## polar orthorhombic (Pca21) ZrO2 with Sr on 3.12% of the cation sites and compensating vacancies on 1.56% of the O sites, (111) film at +3% biaxial strain, one quasi-random Zr31SrO63 cell
r²SCAN results
remark: not checked against measurements
unit-cell parameter a: 5.361 angstrom
unit-cell edge b: 5.143 angstrom
unit-cell edge c: 5.164 angstrom

## zinc and niobium co-doped GaN, rocksalt phase, at 4.17% and 2.08% of the cation sites, respectively, stress-free, one quasi-random Ga45Zn2NbN48 cell
r²SCAN results
remark: not checked against measurements
unit-cell parameter a: 4.231 angstrom

## polar orthorhombic (Pca21) ZrO2 with Be on 3.12% of the cation sites and compensating vacancies on 1.56% of the O sites, stress-free, one quasi-random Zr31BeO63 cell
HSE results
remark: not checked against measurements
unit-cell parameter a: 5.267 angstrom
unit-cell edge b: 5.075 angstrom
unit-cell edge c: 5.076 angstrom

## aluminum-doped Ga0.75Sc0.25N, hexagonal BN-like polymorph with planarity enforced, 33.3% cation-site doping, stress-free, one quasi-random Ga20Al16Sc12N48 cell
r²SCAN results
unit-cell parameter a: 3.410 angstrom
unit-cell edge c: 4.433 angstrom

## polar o-phase (Pca21) Hf0.5Zr0.5O2 containing uncompensated O vacancies at a site concentration of 1.56%, (001) film at 0% biaxial strain, one quasi-random Hf16Zr16O63 cell
r2SCAN+rVV10 results
remark: not checked against measurements
unit-cell parameter a: 5.249 angstrom
unit-cell edge b: 5.040 angstrom
unit-cell edge c: 5.054 angstrom

## LuRh4B4 (P42/nmc)
r²SCAN results
a-axis lattice constant: 5.289 angstrom
unit-cell edge length c: 7.370 angstrom
expt.: a = 5.294, c = 7.359 Å (CeCo4B4 type)

## zinc blende Al0.67Sc0.33N with Lu on 16.7% of the cation sites, stress-free, one quasi-random Al24Sc16Lu8N48 cell
r²SCAN results
remark: not checked against measurements
unit-cell parameter a: 4.659 angstrom

## rock-salt Ga0.75Sc0.25N doped with 12.5 at.% Gd (cation basis), stress-free, one quasi-random Ga30Sc12Gd6N48 cell
GGA-PBEsol results
remark: not checked against measurements
unit-cell parameter a: 4.443 angstrom

## nickel copper antimonide (NiCuSb2) (P-3m1)
GGA-PBEsol results
a-axis lattice constant: 4.0439 angstrom
unit-cell edge length c: 5.0487 angstrom
expt.: a = 4.051, c = 5.138 Å (diffraction)

## rock salt GaN with Mg on 12.5% of the cation sites and Zr on 12.5% of the cation sites, stress-free, one quasi-random Ga36Mg6Zr6N48 cell
DFT-LDA results
remark: not checked against measurements
unit-cell parameter a: 4.257 angstrom

## 8-formula-unit perovskite SrTiO3 cell containing 2 Y in place of Sr and 1 vacant Sr site, lowest arrangement found, stress-free, space group Pmm2, pseudocubic axes a ≤ b ≤ c
DFT-LDA results
remark: not checked against measurements
cell parameter a: 3.801 angstrom
cell parameter along the b axis: 3.802 angstrom
cell parameter along the c axis: 3.910 angstrom
formula-unit volume: 56.49 Å³
average cation–anion–cation bond angle between linked octahedra: 160.6 °

## perovskite-type SrTiO3/CaHfO3 superlattice with (001) interfaces, 1 and 1 cation planes in turn, stress-free, space group Pc, pseudocubic axes a ≤ b
DFT-LDA results
remark: not checked against measurements
cell parameter a: 3.914 angstrom
cell parameter along the b axis: 3.914 angstrom
cell parameter along the c axis: 3.901 angstrom
formula-unit volume: 59.74 Å³
average cation–anion–cation bond angle between linked octahedra: 154.4 °
maximum angular distortion of the unit cell from 90°: 0.6 °

## wurtzite AlN doped with La (8.33% of all cation sites), with the dopants filling adjacent c-planes in sequence, stress-free, Al44La4N48 cell
HSE results
remark: not checked against measurements
unit-cell parameter a: 3.172 angstrom
unit-cell edge c: 5.096 angstrom

## rock-salt TaC (Fm-3m)
r²SCAN results
a-axis lattice constant: 4.4619 angstrom
expt.: a = 4.45 Å

## perovskite (SrTiO3)_4 containing 1 substitutional Zr at Ti positions, (001) film clamped to the lattice of LaNiO3, space group P4, pseudocubic axes a ≤ b
DFT-LDA results
remark: not checked against measurements; for one orientation of the dopants
cell parameter a: 3.759 angstrom
cell parameter along the b axis: 3.759 angstrom
cell parameter along the c axis: 4.071 angstrom
formula-unit volume: 57.52 Å³
average cation–anion–cation bond angle between linked octahedra: 164.0 °

## Gd-doped zinc-blende AlN (25% of cations replaced), stress-free, one quasi-random Al36Gd12N48 cell
r²SCAN results
remark: not checked against measurements
unit-cell parameter a: 4.604 angstrom

## anatase TiO2 with 2 Dy for Ti and 1 O vacancy in 12 formula units, lowest arrangement found, stress-free, space group P1, the ideal anatase cell's axes a ≤ b
GGA-PBEsol results
remark: not checked against measurements; the anatase cell is partly reconstructed
cell parameter a: 3.598 angstrom
cell parameter along the b axis: 3.620 angstrom
cell parameter along the c axis: 10.707 angstrom
formula-unit volume: 33.91 Å³
maximum angular distortion of the unit cell from 90°: 12.7 °

## magnesium and niobium co-doped GaN, rocksalt phase, at 8.33% and 4.17% of the cation sites, respectively, stress-free, one quasi-random Ga42Mg4Nb2N48 cell
GGA-PBEsol results
remark: not checked against measurements
unit-cell parameter a: 4.245 angstrom

## rock-salt AlN doped with 8.33 at.% Gd (cation basis), stress-free, one quasi-random Al44Gd4N48 cell
r²SCAN results
remark: not checked against measurements
unit-cell parameter a: 4.154 angstrom

## wurtzite Al0.67Sc0.33N with Mg on 4.17% of the cation sites and Ti on 4.17% of the cation sites, stress-free, one quasi-random Al28Sc16Ti2Mg2N48 cell
DFT-LDA results
remark: not checked against measurements
unit-cell parameter a: 3.273 angstrom
unit-cell edge c: 4.889 angstrom

## lanthanum nickel silicide (LaNi9Si2) (I41/amd)
r²SCAN results
a-axis lattice constant: 9.772 angstrom
unit-cell edge length c: 6.185 angstrom

## indium-doped Al0.83Sc0.17N, hexagonal BN-like polymorph with planarity enforced, 2.08% cation-site doping, stress-free, one quasi-random Al39Sc8InN48 cell
GGA-PBEsol results
remark: not checked against measurements
unit-cell parameter a: 3.377 angstrom
unit-cell edge c: 4.229 angstrom

## barium palladium arsenide (BaPdAs) (P-6m2)
RPBE results
remark: without dispersion, so weakly bound layers or chains may lie too far apart
a-axis lattice constant: 4.434 angstrom
unit-cell edge length c: 4.856 angstrom

## polar orthorhombic (Pca21) ZrO2 with Ba on 3.12% of the cation sites and compensating vacancies on 1.56% of the O sites, (111) film at -2% biaxial strain, one quasi-random Zr31BaO63 cell
r2SCAN+rVV10 results
remark: not checked against measurements
unit-cell parameter a: 5.245 angstrom
unit-cell edge b: 5.025 angstrom
unit-cell edge c: 5.070 angstrom

## the 180° domain wall on (010) in polar orthorhombic (Pca21) Hf0.944Si0.056O2, with the tetragonal pattern kept and the polar layers in register, one random arrangement of 216 sites
r2SCAN+rVV10 results
a-axis lattice constant of the single-domain state: 5.270 angstrom
lattice constant b (of a single domain): 4.989 Å
c_single-domain: 5.025 angstrom

## Mg-Ag-Zn compound MgAg2Zn (Fm-3m)
r²SCAN results
a-axis lattice constant: 6.4217 angstrom
expt.: a = 6.452 Å (diffraction)

## wurtzite ZnO doped with Mg (25% of all cation sites), with the dopants filling adjacent c-planes in sequence, stress-free, Zn36Mg12O48 cell
DFT-LDA results
remark: not checked against measurements
unit-cell parameter a: 3.205 angstrom
unit-cell edge c: 5.112 angstrom

## rutile TiO2 with 2 Ga_Ti and 1 V_O per 12-f.u. cell, lowest arrangement found, stress-free, space group Pmm2, the ideal rutile cell's axes a ≤ b
r2SCAN+rVV10 results
remark: not checked against measurements
cell parameter a: 4.581 angstrom
cell parameter along the b axis: 4.581 angstrom
cell parameter along the c axis: 2.960 angstrom
formula-unit volume: 31.04 Å³
maximum angular distortion of the unit cell from 90°: 1.2 °

## yttrium gold silicide (YAuSi) (P63/mmc)
r²SCAN results
a-axis lattice constant: 4.248 angstrom
unit-cell edge length c: 7.945 angstrom

## Hf0.5Zr0.5O2 in the polar orthorhombic Pca2_1 structure doped with Si at 6.25% of cation sites and containing uncompensated O vacancies at 3.12% of O sites, stress-free, one quasi-random Hf15Zr15Si2O62 cell
DFT-LDA results
remark: not checked against measurements; the polar phase is strongly distorted
unit-cell parameter a: 5.192 angstrom
unit-cell edge b: 4.991 angstrom
unit-cell edge c: 4.993 angstrom

## Ga-Y co-doped wurtzite AlN with 12.5% Ga and 12.5% Y on the cation sites, stress-free, one quasi-random Al36Ga6Y6N48 cell
r²SCAN results
remark: not checked against measurements
unit-cell parameter a: 3.205 angstrom
unit-cell edge c: 5.097 angstrom

## wurtzite AlN in which Mg replaces 4.17% of the cations and O replaces 4.17% of the anions, stress-free, one quasi-random Al46Mg2N46O2 cell
r2SCAN+rVV10 results
remark: not checked against measurements
unit-cell parameter a: 3.112 angstrom
unit-cell edge c: 4.976 angstrom